- full-Heusler SnCo₂Hf, Fe incorporated on the Co sublattice, 1 of 16 replaced: PBEsol+DMFT largest lasting moment of a d shell in the paramagnet 0.835 μB, largest instantaneous moment of a d shell 1.814 μB
- Ba₄O₃ (P4̄3m, No. 215), P incorporated on the O sublattice, 1 of 12 replaced: PBEsol (remark: doubtful) net spin moment of the cell 0.185 μB, largest spin moment on one atom 0.002 μB
- chalcopyrite silver selenogallate: SOGGA shear modulus (Hill average) 17.55 GPa, Young's modulus (Hill average) 48.16 GPa, elastic constant C11 81.33 GPa, elastic constant C12 56.46 GPa, elastic constant C13 54.57 GPa, elastic constant C33 72.54 GPa [measured: C11 = 80.1 GPa (inelastic neutron scattering), C12 = 51.6 GPa (inelastic neutron scattering), C13 = 52.6 GPa (inelastic neutron scattering), C33 = 70.7 GPa (inelastic neutron scattering)]
- RuTa₄ (C2/m, No. 12): r2SCAN+D3(BJ) density of states within about 0.4 eV of the Fermi level 0.633 states/eV per atom
- SbAsAg2Se4 (P2/m): r2SCAN density of states within about 0.4 eV of the Fermi level 0.144 states/eV per atom, energy of mixing from SbAgSe2 and AsAgSe2 in the R-3m structure 11.21 meV/atom
- Al₂ZnPt₃Zr₃, (010)-cut slab, thickness ≈ 12 Å, indexed as {10-10} in the underlying hexagonal cell, Cu substituted for the outermost Pt: HISS+SOC computed band gap 0.00 eV
- In₂ZnIr(0001) slab (P6₃/mmc, No. 194), film 8.6 angstroms in thickness: r2SCAN surface energy 0.97 J/m2
- HfCs₂Br₅I (I4mm, No. 107): vdW-DF-cx (remark: doubtful) electron effective mass 1.34 m_e
- AuMn₂Zr₃ (P4/mmm, No. 123): PBEsol+DMFT largest lasting moment of a d shell in the paramagnet 0.402 μB, largest instantaneous moment of a d shell 1.896 μB, mass enhancement of the quasiparticles 1.308
- Zn₂MgN₂(112̄0) slab (P3̄m1, No. 164), film 6.6 angstroms in thickness: PBEsol electron affinity 3.77 eV
- PtPd2Te6, (11-20) film, about 10 Å thick ({10-10} on the underlying hexagonal axes): vdW-DF3-opt2 density of states within about 0.2 eV of the Fermi level 0.376 states/eV per atom
- Pt₃TiSi₆ (P3m1, No. 156), neutral vacancy on the Pt sublattice (site 1 of 3), cell size N_atoms = 30: HSE06 density of states within about 0.4 eV of the Fermi level 0.307 states/eV per atom
- KHg4Bi3 (P4/mmm): PBEsol volume 31.4 Å³/atom
- HfZrSi2O8 (I-4m2): HSE06+BSE binding energy of the lowest direct exciton 0.927 eV, energy of the lowest bright exciton 6.065 eV, onset of strong absorption (10 per μm) 5.979 eV, reflectance at 589 nm 10.82 %, refractive index at 589 nm 1.980
- Sc₅Se₄S (I4/m, No. 87), neutral Sc-on-Se antisite defect, cell size N_atoms = 30: PBEsol density of states within about 0.4 eV of the Fermi level 0.632 states/eV per atom
- Sr3Al2O6 (I4/mmm), (101) surface, 3.7 Å film: HSE06 surface energy 0.92 J/m2
- Ba2AgZn4Ge3 (P-4m2), In substituting for Ag, 1 in 4: HSE06 density of states within about 0.4 eV of the Fermi level 0.246 states/eV per atom
- Ga₇P₃As₄ (R3, No. 146), Cd incorporated on the Ga sublattice (site 3 of 3), 1 of 14 replaced: PBEsol computed widest gap near the Fermi level 0.831 eV, computed gap between filled and empty levels 0.000 eV
- SnCo₂Zr₂(100) slab (P4/mbm, No. 127), film 10.6 angstroms in thickness: HSEsol computed band gap 0.00 eV
- lead diselenide(110) slab (Pa3̄, No. 205), film 10.1 angstroms in thickness: PBEsol surface energy 0.29 J/m2
- Hf₂CuLaN₄ (Cmcm, No. 63): r2SCAN lattice constant a 3.302 Å, lattice constant b 10.96 Å, lattice constant c 11.21 Å
- Al₃PtCo₂, (110)-cut slab, about 8 Å thick, orientation given in the ordered crystal's axes, with ruthenium in place of the outermost aluminum: PBEsol+DMFT largest lasting moment of a d shell in the paramagnet 0.954 μB, largest instantaneous moment of a d shell 1.693 μB, mass enhancement of the quasiparticles 2.006
- Sc₃AsS₂ (C2/m, No. 12), Ge incorporated on the As sublattice, 1 of 5 replaced: r2SCAN density of states within about 0.4 eV of the Fermi level 0.425 states/eV per atom
- PtSn₄S₃Se₇ (Cm, No. 8), 2D slab, 1-layer slab: HISS (remark: doubtful) electron affinity 4.93 eV
- Ir4Bi3AsS4 (R3): MGGAC (remark: doubtful) electron effective mass 0.69 m_e
- Cr₇V(100) slab (I4/mmm, No. 139), film 8.0 angstroms in thickness: r2SCAN mean distance to the nearest neighbour 2.390 Å, distance between the film's outermost nuclei 6.152 Å, shortest distance between two atoms 2.365 Å
- Nb (P63/mmc): MACE-MPA-0 (machine-learned potential) volume 18.9 Å³/atom [measured: Nb (Im-3m): volume = 18.56 Å³/atom (diffraction)]
- TaCuO₃ (C2/m, No. 12), S incorporated on the O sublattice (next to 1 Cu and 2 Ta), with 4.17% sulfur: HSE06 computed widest gap near the Fermi level 2.681 eV, computed gap between filled and empty levels 2.681 eV [measured: undoped TaCuO3 (R-3c): band gap = 2.23 eV (powder, diffuse reflectance)]
- AlInSe₃ (Cmc2₁, No. 36): r2SCAN+D3(BJ) bulk modulus 35 GPa
- Zn₃Mg₃Se₄O₂ (R32, No. 155): MACE-MPA-0+D3(BJ) (machine-learned potential) (remark: doubtful: the cell and its end members may not have kept one structure) energy of mixing from MgZnO2 and MgZnSe2 in the P-6m2 structure 299.5 meV/atom
- AlGa₃N₂P₂ (P1, No. 1): HSE06 computed gap between filled and empty levels 0.059 eV
- Ga₃Pt₂Rh₁₀La₆As₉ (P2, No. 3), distant pair: PBEsol density of states within about 0.4 eV of the Fermi level 0.650 states/eV per atom